crystal; space group; system; functional; remark; result; lab value
CsKPdI2Cl2; P2/m; -; WC; -; orientationally averaged effective hole mass (harmonic average) 1.633 mₑ; -
CuAgB2S4; I-4; -1.2% biaxial strain in the (100) plane; r2SCANh; -; atomic volume 15.0 Å³ per atom; -
vacancy-ordered double perovskite Rb2SnCl6; Fm-3m; -; r²SCAN; -; atomic volume 29.1 Å³ per atom; volume 28.94 Å³/atom (diffraction)
Ga3Al2N4P; R3m; -; r2SCAN+D3(BJ); -; atomic volume 12.4 Å³ per atom; -
VF2Cl2; P2/c; -; MS1; -; magnetic moment per atom 0.20 μB per atom; -
CsKAgSb; P21/m; -; vdW-DF-cx; -; effective mass of electrons 0.38 mₑ; -
Ta2NbWRu2; Cmmm; +1.5% uniaxial strain along [001]; r²SCAN; -; "electronic DOS in a window of about ±0.2 eV centered on the Fermi energy 0.625 states/eV per atom; strain energy per atom 2.808 meV/atom; stress along the uniaxial loading direction (positive for tension) 3.636 GPa"; -
WP2; C2/m; +1.5% biaxial strain in the (100) plane; GGA-PBEsol; -; lowest zone-centre optic mode frequency (negative when imaginary) 132.8 1/cm; -
La2O2Te; P-3m1; -; GGA-PBEsol; -; atomic volume 21.8 Å³ per atom; La2O2Te (I4/mmm): volume 22.26 Å³/atom (diffraction)
CuGaC4N4; P-43m; -; r2SCAN+D3(BJ)-ATM; -; "average high-frequency dielectric constant 2.796; orientationally averaged refractive index in the long-wavelength limit 1.672; birefringence n∥ − n⊥ relative to the optic axis 0.000"; -
Ba2TeI2; R-3m; -; GLLB-SC; -; effective mass of electrons 0.69 mₑ; -
Cu2FeI4; I-42m; -; HISS; -; magnetic moment per atom 0.00 μB per atom; -
Ag2LuGaSe2Te2; C2; -; MS-PBEl; -; orientationally averaged effective hole mass (harmonic average) 0.679 mₑ; -
CsRb2BiF6; R3; -; GAM; -; atomic volume 24.5 Å³ per atom; -
Hf2Ni2AlSb; I-42d; -; GGA-PBEsol; -; effective mass of electrons 0.51 mₑ; -
ordered In0.5Al0.5P0.25Sb0.75; Pmm2; -; PET-OMat-S (machine-learned potential); -; formation enthalpy -0.15 eV per atom; -
HgHfCl6; R-3; -; GGA-PBEsol; -; "orientationally averaged effective hole mass (harmonic average) 2.180 mₑ; Voigt–Reuss–Hill shear modulus 10.18 GPa; polycrystalline Young's modulus (Hill) 26.40 GPa; C11 32.30 GPa; C12 12.10 GPa"; -
BaPt; P63/mmc; -; HSE; -; formation enthalpy -0.88 eV per atom; -
ordered Cd0.2Hg0.6Zn0.2Se; Imm2; -; GGA-PBEsol; -; lowest zone-centre optic mode frequency (negative when imaginary) 19.56 1/cm; -
Cs3H2F; Immm; -0.75% (001) biaxial strain; DD-RSH-CAM+SOC; -; computed minimum vertical band gap 5.437 eV; -
RbAgPo; P4/nmm; -; r²SCAN; doubtful; orientationally averaged effective hole mass (harmonic average) 0.249 mₑ; -
AgCuGa2Te3S; Cm; under biaxial strain of +3% in the (001) plane, other dimensions fixed; GGA-PBEsol; -; "strain energy per atom 16.51 meV/atom; ⟨σ∥⟩ (tension positive) 3.184 GPa"; -
CdHfN2; R-3m; -; SCAN+rVV10; -; atomic volume 12.5 Å³ per atom; -
ZnInAl; P4/nmm; -; r²SCAN; without LO-TO splitting; highest optical phonon frequency at Γ 272 1/cm; -